{"compound": "Ti9ZnAl2", "space_group": "P4/mmm", "method": "r2SCAN", "states at the Fermi level [per eV per atom]": 0.89}
{"compound": "Na5TaS4Cl2", "space_group": "Amm2", "method": "r²SCAN+rVV10", "cohesive energy with spin-orbit coupling [eV/atom]": 3.93}
{"compound": "triclinic Rb2U3O8(TeO3)2", "space_group": "P-1", "method": "r2SCAN", "volume [Å³ per atom]": 18.1, "observed": "volume = 17.52 Å³/atom (diffraction)"}
{"compound": "orthorhombic LuNiGa4", "space_group": "Cmcm", "method": "r2SCAN", "elastic constant (C44) [GPa]": 47.9, "elastic constant (C55) [GPa]": 71.2, "elastic constant (C66) [GPa]": 49.4}
{"compound": "monoclinic LaIrPdSn2", "space_group": "P21/m", "method": "r2SCAN", "electrons per atom (filled shells, Pd 4d)": 9.3, "band centre from the Fermi level (filled shells, Pd 4d) [eV]": -3.23, "electrons per atom (filled shells, Sn 5s)": 1.3, "band centre from the Fermi level (filled shells, Sn 5s) [eV]": -7.80, "electrons per atom (filled shells, Sn 5p)": 2.7, "band centre from the Fermi level (filled shells, Sn 5p) [eV]": -3.06}
{"compound": "monoclinic C4H10N12O8", "space_group": "C2/c", "method": "r²SCAN+rVV10", "electron mass (along b) [m_e]": 3.2, "electron mass (at 10° from c) [m_e]": 47}
{"compound": "rhombohedral Ca2PbUO6", "space_group": "R3", "method": "r2SCAN", "r2SCAN gap without the coupling [eV]": 1.77}
{"compound": "Rb4Au7Sn2", "space_group": "R-3m", "method": "r2SCAN", "interband ε2 (3 eV)": 8.0, "interband ε2 (5 eV)": 3.6}
{"compound": "YBi3", "space_group": "Pmm2", "method": "r²SCAN+rVV10", "nearest neighbours (Bi–Bi) [Å]": 3.04, "nearest neighbours (Y–Bi) [Å]": 3.19}
{"compound": "Ba5In5Sn", "space_group": "P-6m2", "method": "r2SCAN", "wavelength (dip in reflectance) [nm]": 480, "reflectance (dip in reflectance) [%]": 49}
{"compound": "monoclinic Tl3CrSb2Te6", "space_group": "C2/m", "method": "r²SCAN+rVV10", "sizes of spin moments (with spin-orbit coupling, Cr) [μB]": 3.22, "net spin moment (with spin-orbit coupling) [μB per formula unit]": 3.01}
{"compound": "hexagonal Hf3CoCu2Al3", "space_group": "P-62m", "method": "r2SCAN", "states at Fermi level with spin-orbit coupling [per eV per atom]": 0.59, "cohesive energy with spin-orbit coupling [eV/atom]": 5.07}
{"compound": "rhombohedral Ag6GeF12", "space_group": "R-3", "method": "r2SCAN", "log moment slope with log volume": -0.02, "hydrostatic bulk modulus [GPa]": 62.4}
{"compound": "monoclinic ZnTiSb2O6", "space_group": "Pm", "method": "r2SCAN", "electrons per atom (filled shells, Sb 5p)": 1.5, "band centre from the valence band top (filled shells, Sb 5p) [eV]": -3.43, "electrons per atom (filled shells, O 2p)": 5.0, "band centre from the valence band top (filled shells, O 2p) [eV]": -2.98}
{"compound": "orthorhombic K2BC3N3", "space_group": "Fdd2", "method": "r2SCAN", "r2SCAN gap without the coupling [eV]": 2.74}
{"compound": "Sc3Pu(BO3)4", "space_group": "C2", "method": "r²SCAN shifted to the HSE06 gap", "refractive index at 589 nm (at 52° from a)": 1.75, "refractive index at 589 nm (along b)": 1.80, "refractive index at 589 nm (at 29° from c)": 1.82}
{"compound": "rhombohedral Ca2Cu15Zn2", "space_group": "R-3m", "method": "r2SCAN", "mean Bader charge (Ca) [e]": 1.40, "mean Bader charge (Cu) [e]": -0.21, "mean Bader charge (Zn) [e]": 0.16}
{"compound": "cubic RbPu3Br8", "space_group": "Pm-3m", "method": "r²SCAN+rVV10", "magnetisation [T]": 0.51, "spin polarisation at Fermi level [%]": 100}
{"compound": "rhombohedral Mg3WO6", "space_group": "R-3", "method": "r2SCAN", "electrons per atom (filled shells, W 5d)": 3.0, "band centre from the valence band top (filled shells, W 5d) [eV]": -4.34, "electrons per atom (filled shells, O 2p)": 5.2, "band centre from the valence band top (filled shells, O 2p) [eV]": -2.10}
{"compound": "RbNaMnI4", "space_group": "P21/m", "method": "r²SCAN+U+rVV10", "field gradient Vzz (Rb) [×10²¹ V/m²]": -2.05, "field gradient's asymmetry (Rb)": 0.01, "quadrupole coupling size (Rb) [MHz]": 6.62, "highest NQR line (Rb) [MHz]": 3.31, "field gradient Vzz (Na) [×10²¹ V/m²]": -0.55, "field gradient's asymmetry (Na)": 0.14}
{"compound": "orthorhombic La3InS6", "space_group": "P21212", "method": "HSE06", "calculated least direct gap [eV]": 1.82, "calculated band gap with spin-orbit coupling [eV]": 1.80}
{"compound": "hexagonal MgIr6Si4", "space_group": "P-6m2", "method": "r2SCAN", "states at Fermi level with spin-orbit coupling [per eV per atom]": 0.32, "cohesive energy with spin-orbit coupling [eV/atom]": 5.99}
{"compound": "cubic K2CdMnCl6", "space_group": "Fm-3m", "method": "r²SCAN+U+rVV10", "nearest neighbours (Mn–Cl) [Å]": 2.50, "nearest neighbours (Cd–Cl) [Å]": 2.58, "nearest neighbours (K–Cl) [Å]": 3.59}
{"compound": "Ca3NbO6", "space_group": "P21/c", "method": "r2SCAN", "nearest neighbours (Nb–O) [Å]": 1.98, "nearest neighbours (Ca–O) [Å]": 2.27}